Simulation summary

Compound  Space group  Case  Functional  Remark  Result  measured
Cs<sub>2</sub>BiAsO<sub>4</sub>  C2  -  DFT-PBE  -  mean electron mass 0.88 electron masses  -
ordered InTe<sub>0.5</sub>Se<sub>0.5</sub>  R3m  -  PBE+D3(BJ)  -  lattice constant a 4.176 Å; lattice constant c 25.35 Å; density 5.676 g/cm³; mean distance to the nearest neighbour 2.748 Å  -
ordered Hf<sub>0.5</sub>Ti<sub>0.5</sub>F<sub>4</sub>  P2  -  DFT (LDA)  doubtful: it includes the strain energy of another functional's geometry  energy of formation -3.66 eV per atom  -
LuCoSi  Pnma  -  DFT-PBE  -  largest spin moment on one atom 0.000 μB  -
MgGeN2  R3m  -  MACE-MPA-0 (machine-learned potential)  without LO-TO splitting  top optical phonon 783 cm⁻¹  -
AlSb  Pmmn  under biaxial strain of -1.6% in the (100) plane  SevenNet-0 (machine-learned potential)  doubtful  energy relative to the unstrained cell 3.238 meV/atom; mean in-plane stress, positive in tension -1.334 GPa  -
TiReSe<sub>4</sub>  -  atomically thin sheet  PBEsol+SOC  -  work function 5.32 eV  -
Zn2Ga2O5  P63/mmc  -  HSE06@PBE  -  calculated band gap 2.77 eV  -
Li<sub>5</sub>NCl<sub>2</sub>  R-3m  at p = 6 GPa  DFT-PBEsol  -  lowest optical phonon at the zone centre (negative if imaginary) 130.9 cm⁻¹  -
Li<sub>8</sub>VO<sub>6</sub>  R-3  under biaxial strain of +2.25% in the (0001) plane  DFT-PBEsol  doubtful  spin polarisation near the Fermi level 99.70 %  -
TiWSn<sub>4</sub>  Fdd2  under biaxial strain of +3% in the (001) plane  DFT-PBEsol  -  longest distance from W to its first shell of neighbours 2.969 Å; strain normal to the (001) plane -2.005 %  -
Rh2Se3  R-3c  at 1.5 GPa  DFT-r2SCAN  -  volume 18.8 Å³ per atom  -
β-PtO2  Pnnm  -1.2% biaxial strain in the (001) plane  PET-OMat-S (machine-learned potential)  -  energy relative to the unstrained cell 3.448 meV/atom; mean in-plane stress, positive in tension -4.254 GPa  -
wurtzite AlN  P63mc  at 3 GPa  PBE+D3(BJ)  -  hole mass (harmonic mean over directions) 0.659 m_e  -
B2 ScRu  -  under uniaxial strain of +1.5% in the [110] direction  DFT-PBEsol  -  density of states within about 0.2 eV of the Fermi level 0.909 states/eV per atom; mean Fermi velocity 5.239 10⁵ m/s; energy relative to the unstrained cell 1.580 meV/atom; uniaxial stress, positive in tension 2.218 GPa  -
Sn<sub>2</sub>PI  Pmc2<sub>1</sub>  under biaxial strain of -2.25% in the (100) plane  r2SCAN+rVV10  -  density of states at the Fermi level 0.187 states/eV per atom  -
Cd<sub>3</sub>Zn<sub>3</sub>S<sub>5</sub>Se  P3m1  -  Stillinger-Weber (force field)  -  bulk modulus 76 GPa  -
AgAuS  Cmcm  -  DFT (LDA)  -  calculated smallest direct gap 0.232 eV  -
Mn<sub>3</sub>Ni<sub>6</sub>InGa<sub>2</sub>  P-3m1  under biaxial strain of +2.4% in the (0001) plane  MACE-MPA-0 (machine-learned potential)  -  volume 13.3 Å³ per atom  -
NiPS<sub>3</sub>  C2/m  under biaxial strain of +0.5% in the (001) plane  PBE+D3(BJ)  -  largest spin moment on one atom 1.085 μB; energy relative to the unstrained cell 0.442 meV/atom; mean in-plane stress, positive in tension 0.918 GPa  unstrained NiPS3 (monoclinic layered honeycomb, C2/m): ordered moment 1.05 μB (for Ni, quoted from earlier experiment)
TaW<sub>2</sub>N<sub>3</sub>  P-6m2  -  r2SCAN+rVV10  -  volume 10.3 Å³ per atom  -
WC-type MoN  -  -  DFT-PBE  without LO-TO splitting  top optical phonon 481 cm⁻¹  -
Hf2GeSiO8  Cmm2  -  mBJ  -  mean electron mass 0.78 electron masses  -
BaLa<sub>3</sub>Sb<sub>3</sub>S  P-6m2  -  RPBE  -  calculated band gap 0.60 eV  -
ordered Sn<sub>0.5</sub>Ge<sub>0.5</sub>O<sub>2</sub>  P2<sub>1</sub>/c  -  rigid-ion Morse (force field)  -  lowest optical phonon at the zone centre (negative if imaginary) 84.59 cm⁻¹  -
InSbNAs  R3m  -  WC  doubtful: the gap is so narrow that the bands may be inverted  mean electron mass 0.07 electron masses  -
half-Heusler GdNiBi  -  -  MACE-MPA-0 (machine-learned potential)  -  bulk modulus 93 GPa  -
ZrGeO4  R-3m  -  rigid-ion Morse (force field)  without LO-TO splitting  top optical phonon 1060 cm⁻¹  ZrGeO4 (I41/a): highest zone-centre phonon 802 cm⁻¹ (powder, Raman spectroscopy)
BiCuSeO  P4/nmm  under biaxial strain of -3% in the (110) plane  DFT-r2SCAN  doubtful  mean electron mass 0.21 electron masses  -
alpha-NaAlO<sub>2</sub>  R-3m  under uniaxial strain of -1% in the [1-100] direction  PBE+D3  -  calculated band gap 5.06 eV  -
BaPbN<sub>2</sub>C<sub>2</sub>S<sub>2</sub>Cl<sub>2</sub>  Pm  under uniaxial strain of -0.8% in the [010] direction  WC  -  volume 21.3 Å³ per atom  -
KInSn  F-43m  -  PET-MAD-S 1.6 (machine-learned potential)  without LO-TO splitting  top optical phonon 165 cm⁻¹  -